Calculated properties

Na₃MnH₆ (R3̄) by HSEsol (remark: without LO-TO splitting) => ω_max(Γ) 1797 cm⁻¹
Au₃Zn (Pm3̄m) by HSE06 (remark: without LO-TO splitting) => ω_max(Γ) 144 cm⁻¹
Mg2Pt5Cu (I4/mmm) by PBEsol (remark: without LO-TO splitting) => ω_max(Γ) 308 cm⁻¹
Ti₂Si₃ (P6₃/mmc) by PET-OMat-S (machine-learned potential) (remark: without LO-TO splitting) => ω_max(Γ) 417 cm⁻¹
ordered Au₂Sb₀.₅P₀.₅Bi (I4̄) by r2SCAN (remark: without LO-TO splitting) => ω_max(Γ) 414 cm⁻¹
Ga₂SbN₂As (P3m1) by PBEsol (remark: without LO-TO splitting) => ω_max(Γ) 560 cm⁻¹
ordered Cd₀.₄Zn₀.₆S₀.₆Se₀.₄ (R3m) by Stillinger-Weber (force field) (remark: without LO-TO splitting) => ω_max(Γ) 446 cm⁻¹
FeAl (Imma), at a pressure of 6 GPa by r2SCAN (remark: doubtful: the cells may differ in a second way, such as a distortion that only some of them made, so their differences needn't come from the stated change; without LO-TO splitting) => ω_max(Γ) 383 cm⁻¹
ZnSb2Te (R3m) by rVV10 (remark: without LO-TO splitting) => ω_max(Γ) 187 cm⁻¹
BaAgZn2Ga (Imm2), at 2 GPa by PBEsol (remark: without LO-TO splitting) => ω_max(Γ) 188 cm⁻¹
Cs₃SO₄H (P4̄3m), in the Cs₃SO₄F lattice by vdW-DF2 (remark: without LO-TO splitting) => ω_max(Γ) 931 cm⁻¹
BaCaSbF (P4/nmm), on the lattice of BaCaAsF by BEEF-vdW (remark: without LO-TO splitting) => ω_max(Γ) 248 cm⁻¹
Mg₂Y₃Ag (P4/mmm) by PBEsol (remark: without LO-TO splitting) => ω_max(Γ) 230 cm⁻¹
CsScS2 (P63/mmc), at 6 GPa by r2SCAN (remark: without LO-TO splitting) => ω_max(Γ) 398 cm⁻¹
LuSbO4 (I41/a), on the lattice of LaSbO4 by r2SCAN (remark: without LO-TO splitting) => ω_max(Γ) 640 cm⁻¹
ordered Zn₀.₂Hg₀.₈Se₀.₈Te₀.₂ (I4̄m2) by PBEsol (remark: without LO-TO splitting) => ω_max(Γ) 191 cm⁻¹
ZrS₃ (P2₁/m) by GFN1-xTB (tight binding) (remark: doubtful: it relaxed to a cell whose proportions differ from the given one's by over 8%; without LO-TO splitting) => ω_max(Γ) 478 cm⁻¹ [observed: highest zone-centre phonon 527 cm⁻¹ (298 K, Ag mode, Raman)]
InGa5As6 (P3m1) by GFN1-xTB (tight binding) (remark: without LO-TO splitting) => ω_max(Γ) 257 cm⁻¹
TaCo₂B₄ (Immm) by PBEsol (remark: without LO-TO splitting) => ω_max(Γ) 823 cm⁻¹
V₃S₂ (I4/mmm) by rVV10 (remark: without LO-TO splitting) => ω_max(Γ) 392 cm⁻¹
alpha-KrF₂ (I4/mmm), at a pressure of 8 GPa by r2SCAN+D3(BJ) (remark: without LO-TO splitting) => ω_max(Γ) 514 cm⁻¹
BeTe (P3̄m1) by r2SCAN+D3(BJ) (remark: without LO-TO splitting) => ω_max(Γ) 480 cm⁻¹ [observed: BeTe (F-43m): highest zone-centre phonon 461 cm⁻¹ (film, Raman scattering)]
Fr3Cs3H2Cl4 (C2/m) by PBEsol (remark: without LO-TO splitting) => ω_max(Γ) 554 cm⁻¹
Nb₂WMo₄ (R3m) by SevenNet-l3i5 (machine-learned potential) (remark: without LO-TO splitting) => ω_max(Γ) 225 cm⁻¹
ScMgPd₆ (P4/mmm) by PBEsol (remark: without LO-TO splitting) => ω_max(Γ) 261 cm⁻¹
Y₂NiAg (Amm2), [001], [100] shear strain component = +4.5% by PBEsol (remark: without LO-TO splitting) => ω_max(Γ) 189 cm⁻¹
GeSi₂ (C2/m) by r2SCAN (remark: without LO-TO splitting) => ω_max(Γ) 508 cm⁻¹
MgScSe₂ (R3̄m) by vdW-DF3-opt2 (remark: without LO-TO splitting) => ω_max(Γ) 268 cm⁻¹
GeTe₂ (Fdd2), biaxially strained by +3% in the (001) plane, cell otherwise fixed by PBEsol (remark: without LO-TO splitting) => ω_max(Γ) 246 cm⁻¹
L10 AuCu (P4/mmm), -0.8% uniaxial strain along [001] by EAM (force field) (remark: without LO-TO splitting) => ω_max(Γ) 198 cm⁻¹
1T-HfS₂ (P3̄m1) by rev-vdW-DF2 (remark: without LO-TO splitting) => ω_max(Γ) 325 cm⁻¹ [observed: highest zone-centre phonon 340.2 cm⁻¹ (1T, 300 K, Raman scattering)]
gamma-MoC (P-6m2) by HSE03 (remark: without LO-TO splitting) => ω_max(Γ) 623 cm⁻¹